[LDA] 1T-SiTe2, [11-20] axis strained uniaxially by -1.5%: electronic density of states near the Fermi level (within about 0.2 eV) = 0.465 states/eV per atom, average Fermi velocity = 5.354 10⁵ m/s
[PBEsol] CaYLi2In2 (space group P-3m1): electronic density of states near the Fermi level (within about 0.2 eV) = 0.671 states/eV per atom
[PBEsol] Hf2Mn3Fe (space group R-3m): electronic density of states near the Fermi level (within about 0.2 eV) = 0.955 states/eV per atom, spin polarization near the Fermi level = 7.05 %, largest atomic spin magnetic moment = 1.465 μ_B, magnetocrystalline anisotropy energy E_MCA (positive favors an easy axis) = -0.244 meV atom⁻¹, MAE density (easy axis if positive) = -2.894 MJ/m³, M_orb for the most magnetic atomic species = 0.053 μ_B
[LDA] Ti2Ta5 (space group I4/mmm): electronic density of states near the Fermi level (within about 0.2 eV) = 1.706 states/eV per atom
[rMS-RPBEl] TiCo2Al5 (space group P2/m): electronic density of states near the Fermi level (within about 0.2 eV) = 0.543 states/eV per atom
[PBEsol] HfSb (space group R3m): electronic density of states near the Fermi level (within about 0.2 eV) = 0.339 states/eV per atom, average Fermi velocity = 3.008 10⁵ m/s, relative energy vs. the P63/mmc polymorph = 46.14 meV atom⁻¹
[PBEsol] YCu2AlGa (space group I4mm): electronic density of states near the Fermi level (within about 0.2 eV) = 0.518 states/eV per atom
[HSE06] Au4AgGa (space group Cmmm) (remark: doubtful: the k-mesh, or the interpolation on it, may be too coarse): electronic density of states near the Fermi level (within about 0.2 eV) = 0.227 states/eV per atom
[HISS] AgCu2Al4 (space group R-3m): electronic density of states near the Fermi level (within about 0.2 eV) = 0.278 states/eV per atom
[r²SCAN] Nb4CrCuB4 (space group P4/m): electronic density of states near the Fermi level (within about 0.2 eV) = 0.230 states/eV per atom, G_VRH = 177.6 GPa, polycrystalline Young's modulus (Hill) = 433.5 GPa, single-crystal elastic constant C11 = 444.7 GPa, single-crystal elastic constant C12 = 153.5 GPa, single-crystal elastic constant C13 = 170.3 GPa
[rVV10] Mn3Sn (space group P6_3/mmc), P = 4 GPa: electronic density of states near the Fermi level (within about 0.2 eV) = 0.917 states/eV per atom, spin polarization near the Fermi level = 11.68 %, largest atomic spin magnetic moment = 1.667 μ_B, magnetocrystalline anisotropy energy E_MCA (positive favors an easy axis) = -0.070 meV atom⁻¹, MAE density (easy axis if positive) = -0.821 MJ/m³, M_orb for the most magnetic atomic species = 0.022 μ_B; vs experiment: Mn3Sn (P63/mmc) at ambient pressure: ordered moment 3 μB (for Mn, by neutron diffraction)
[r²SCAN+SOC] PtAg3 (space group P63/mmc), started as Cmcm: electronic density of states near the Fermi level (within about 0.2 eV) = 0.290 states/eV per atom, relative energy vs. the I4/mmm polymorph = 130.1 meV atom⁻¹
[HSE06] ZrWSe2Te2 (space group P-3m1): electronic density of states near the Fermi level (within about 0.2 eV) = 0.283 states/eV per atom
[r²SCAN] IrNi2Si6 (space group I4/mmm): electronic density of states near the Fermi level (within about 0.2 eV) = 0.152 states/eV per atom
[vdW-DF3-opt1] Al3BiTe2 (space group I4/mmm), in the In3BiTe2 lattice: electronic density of states near the Fermi level (within about 0.2 eV) = 0.426 states/eV per atom
[r²SCAN] SrNiGe2 (space group Cmcm), +2.4% equibiaxial strain in (010): electronic density of states near the Fermi level (within about 0.2 eV) = 0.520 states/eV per atom, strain energy E_s = 7.478 meV atom⁻¹, average in-plane stress (tensile positive) = 2.571 GPa
[rev-vdW-DF2] Ge2RhSe2Te2 (space group C2/m): electronic density of states near the Fermi level (within about 0.2 eV) = 0.372 states/eV per atom
[HISS] Cu2Sb-type MnAlGe (space group P4/nmm), -2.25% equibiaxial strain in (001), other strain components zero: electronic density of states near the Fermi level (within about 0.2 eV) = 0.297 states/eV per atom, spin polarization near the Fermi level = -36.44 %, largest atomic spin magnetic moment = 3.434 μ_B; vs experiment: unstrained MnAlGe (P4/nmm): ordered moment 1.4 μB (powder, for Mn, neutron diffraction)
[PBEsol] Co7Pd2 (space group P-31m): electronic density of states near the Fermi level (within about 0.2 eV) = 0.910 states/eV per atom, spin polarization near the Fermi level = -69.23 %, largest atomic spin magnetic moment = 1.832 μ_B
[LDA] ThSi2-type YSi2 (space group I4_1/amd), +0.5% equibiaxial strain in (110): electronic density of states near the Fermi level (within about 0.2 eV) = 0.388 states/eV per atom, strain energy E_s = 0.510 meV atom⁻¹, average in-plane stress (tensile positive) = 0.982 GPa
[r²SCAN] V4CrMn3 (space group P4/mmm): electronic density of states near the Fermi level (within about 0.2 eV) = 0.600 states/eV per atom
[OFR2] BaPdRuGe2 (space group I-4m2), in the CaPdRuGe2 lattice: electronic density of states near the Fermi level (within about 0.2 eV) = 0.453 states/eV per atom
[rMS-RPBEl] MnSiN2 (space group P63/mmc) (remark: not the ground state): electronic density of states near the Fermi level (within about 0.2 eV) = 0.125 states/eV per atom, spin polarization near the Fermi level = 77.05 %, largest atomic spin magnetic moment = 2.831 μ_B
[r²SCAN] Y3PSb2 (space group P-3m1), +0.75% equibiaxial strain in (0001): electronic density of states near the Fermi level (within about 0.2 eV) = 0.125 states/eV per atom, strain energy E_s = 1.212 meV atom⁻¹, average in-plane stress (tensile positive) = 0.891 GPa